| Crystal | Space group | Case | lab value | Functional | Remark | Result |
|---|---|---|---|---|---|---|
| Au2InGaSe4 | I-4, tetragonal | - | - | HSE06 | - | volume 26.1 A^3/atom |
| K3Na6As2P | Immm, orthorhombic | +1.5% (010) biaxial strain | - | r2SCAN | - | energy difference ΔE with respect to the unstrained lattice 1.557 meV per atom; mean in-plane stress (negative in compression) 0.674 GPa |
| PSI | P3m1, trigonal | - | - | r2SCAN0 | - | calculated minimum direct band gap 2.522 eV |
| Te2Se | R3m, rhombohedral | +1.2% (0001) biaxial strain | - | evGW@r2SCAN | - | calculated minimum direct band gap 0.883 eV |
| WRu2Ir | P4/mmm | - | - | WC | - | density of states within about 0.2 eV of the Fermi energy 0.696 states/eV per atom; Fermi-surface average of v_F 4.913 10⁵ m/s |
| AuCu | Pmma, orthorhombic | - | AuCu (P4/mmm): volume = 14.39 Å³/atom (diffraction) | CHGNet 0.3.0 (machine-learned potential) | - | volume 14.9 A^3/atom |
| Ta4Au | Fmmm, orthorhombic | -1% (010) biaxial strain | - | r2SCAN+SOC | - | density of states within about 0.2 eV of the Fermi energy 0.868 states/eV per atom |
| Ba2SbH | P4/nmm, tetragonal | - | - | PET-MAD-S 1.6 (machine-learned potential) | - | elastic constant C44 15.34 GPa; isotropic Poisson ratio (VRH) 0.217; longitudinal sound velocity v_l (polycrystalline) 3.402 km/s; transverse wave speed c_T in a polycrystalline solid 2.046 km/s; Debye temperature derived from elastic moduli 211.8 K |
| LiAgZnGeTe4 | I-4, tetragonal | - | - | MS-PBEl | doubtful: it includes the strain energy of another functional's geometry | ΔH_mix relative to Li2ZnGeTe4 (I-42m) and Ag2ZnGeTe4 (I-42m) -1.315 meV per atom |
| BaMg3O4 | Pm-3m, cubic | - | - | vdW-DF2 | doubtful: the cell and its end members may not have kept one structure | ΔH_mix relative to MgO (Fm-3m) and BaO (Fm-3m) 646.9 meV per atom |
| Rb2Mg2AsBi | P4mm, tetragonal | - | - | PBEsol | - | elastic constant C13 12.42 GPa; elastic constant C33 30.62 GPa; elastic constant C44 10.41 GPa; isotropic Poisson ratio (VRH) 0.228; longitudinal sound velocity v_l (polycrystalline) 3.071 km/s; transverse wave speed c_T in a polycrystalline solid 1.823 km/s |
| AuGaS2 | I-42m, tetragonal | - | - | PBEsol | - | electron band mass 1.13 m₀ |